Simulation summary

| Formula | Space group | System | Functional | Remark | Result | measured |
|---|---|---|---|---|---|---|
| Zr$_2$SrBaO$_6$ | Cmcm | +1.6% biaxial strain in the (001) plane, other dimensions held | mBJ | - | average electron effective mass 0.71 m₀ | - |
| BiSc$_2$SbSe$_4$Te$_2$ | - | 2D sheet, -1% biaxial strain in its plane | DFT (r2SCAN) | doubtful | ionization potential 4.59 eV | - |
| HfNbTi2O8 | Cmm2, orthorhombic | external pressure of 10 GPa | PET-OMat-S (machine-learned potential) | - | average volume per atom 11.1 Å³/atom | - |
| GaInLu$_2$Se$_6$ | P$\bar{3}$m1 | - | PET-MAD-S 1.6 (machine-learned potential) | - | elastic stiffness c11 45.30 GPa; elastic stiffness c12 77.15 GPa; elastic stiffness c13 31.51 GPa; elastic stiffness c33 95.36 GPa; elastic stiffness c44 16.40 GPa | - |
| Al4C2Sn | R3m | - | rev-vdW-DF2 | - | calculated bandgap 0.00 eV | - |
| ThSi | P63/mmc | +3% uniaxial strain along [0001] | DFT (LDA) | - | average volume per atom 32.8 Å³/atom | unstrained ThSi (Pnma): volume = 24.08 Å³/atom (diffraction) |
| WVO4 | Cmmm | -2% biaxial strain in the (001) plane | DFT-PBEsol | - | N(E) within ~0.2 eV of E$_F$ 0.586 states/eV per atom | - |
| beta-tetraphosphorus pentasulfide | - | +1.8% shear strain between [100] and [010] | r2SCAN+D3(BJ) | - | E$_{strain}$ 0.242 meV per atom; shearing stress (τ) 0.190 GPa | - |
| TiSnBa$_2$O$_6$ | Amm2 | -1.5% uniaxial strain along [010] | rigid-ion Morse (force field) | doubtful | average volume per atom 13.3 Å³/atom | - |
| Sc$_2$ZnS$_2$Se$_2$ | Cmm2 | - | DFT (r2SCAN) | - | calculated bandgap 2.22 eV | - |
| SnPbO$_2$S | P4/mmm | at 3 GPa | DFT-PBEsol | - | average volume per atom 16.3 Å³/atom | - |
| 2H-SnS2 | P-3m1 | - | optB88-vdW | - | elastic stiffness c33 33.05 GPa; elastic stiffness c44 12.89 GPa; VRH Poisson's ratio 0.251 | C33 = 39 GPa (2H (also labelled 1T), trigonal berndtite, single crystal, 295 K, rho*v_L^2 from time-domain Brillouin scattering velocity) |
| AlPN$_2$ | Amm2 | - | PBE+D3(BJ) | doubtful | N(E) within ~0.4 eV of E$_F$ 0.203 states/eV per atom | - |
| SrFeBO4 | Ccc2 | - | DFT (r2SCAN) | - | max. atomic spin moment m$_s$ 3.940 μ_B | - |
| WNi$_2$Sr$_3$O$_9$ | P$\bar{3}$m1 | - | PBE+U | - | average volume per atom 12.4 Å³/atom | - |
| beta-iron monoboride | Pnma | -2.4% biaxial strain in the (100) plane | DFT-PBE | - | magnetization M 0.59 μB/atom | unstrained FeB (Pnma): saturation moment per atom = 0.56 μB (extrapolated to 0 K) |
| Co3NiCu | R3m | - | EAM (force field) | - | elastic stiffness c44 56.15 GPa; VRH Poisson's ratio 0.321; polycrystalline P-wave velocity 5.330 km/s; polycrystalline shear wave velocity 2.736 km/s; Debye temperature from elastic wave velocities 407.5 K | - |
| SnGe | R$\bar{3}$m | +1% biaxial strain in the (0001) plane | DFT (LDA) | - | average volume per atom 27.9 Å³/atom | - |
| SnSiGe$_2$ | R3m | - | DFT-PBEsol | - | ΔH$_f$ 0.08 eV per atom | - |
| V$_2$GaLiO$_7$ | C2 | - | PBE+U | - | a 7.014 angstrom; b 8.248 angstrom; unit cell dimension c 4.901 angstrom; lattice angle β of the conventional cell 105.5 deg | - |
| aluminium tantalate (AlTaO$_4$) | P$\bar{1}$ | P-1 order with 53% unlike pairs | DFT-PBE | - | average volume per atom 12.2 Å³/atom | AlTaO4 (C2/m): volume = 11.73 Å³/atom (diffraction) |
| cubic Cs3Sb | Fm-3m | - | DFT-PBE | - | average volume per atom 51.1 Å³/atom | - |
| TlScSe$_2$ | R$\bar{3}$m | -1.2% uniaxial strain along [0001] | DFT (r2SCAN) | without LO-TO splitting | highest optical phonon frequency at Γ 264 cm⁻¹ | - |
| stannite ZnCu$_2$GeTe$_4$ | - | +2.4% biaxial strain in the (001) plane | DFT (LDA) | doubtful | N(E) within ~0.2 eV of E$_F$ 0.093 states/eV per atom | - |
| ordered InGa0.5Al0.5O3 | P-6m2 | uniaxial strain ∥ [0001]: +3% | PBE+D4 | - | calculated bandgap 1.56 eV | - |
| AlGaMg$_3$O$_6$ | R3m | +1.5% uniaxial strain along [0001] | DFT (LDA) | - | average electron effective mass 0.33 m₀ | - |
| Ti$_3$HfSi$_4$ | Pmmm | +0.5% biaxial strain in the (010) plane | DFT-PBEsol | - | average volume per atom 14.9 Å³/atom | - |
| Sn$_2$Ge$_3$SSe$_4$ | Cm | -0.5% biaxial strain in the (001) plane | DFT-PBEsol | - | average volume per atom 23.1 Å³/atom | - |
| TiHfC$_2$ | Pmmn | +2.25% biaxial strain in the (010) plane | DFT-PBE | doubtful | E$_{strain}$ 17.81 meV per atom | - |
| Mo$_3$WS$_3$Se$_5$ | P3m1 | -3% biaxial strain in the (0001) plane | PET-MAD-S 1.6+D3(BJ) (machine-learned potential) | - | E$_{strain}$ 26.81 meV per atom; direction-averaged in-plane stress σ$_{ip}$ (positive for tension) -7.544 GPa | - |
| cubic LAO | - | -1.5% uniaxial strain along [111] | DFT (LDA) | - | average volume per atom 10.4 Å³/atom | unstrained LaAlO3 (Pm-3m): volume = 11.11 Å³/atom (diffraction) |
| InB$_5$P$_6$ | Cm | - | DFT-PBE | - | ρ$_{calc}$ 3.590 g/cm3; average nearest-neighbor distance 2.011 angstrom; a 17.92 angstrom; b 3.286 angstrom; unit cell dimension c 5.572 angstrom; lattice angle β of the conventional cell 90.25 deg | - |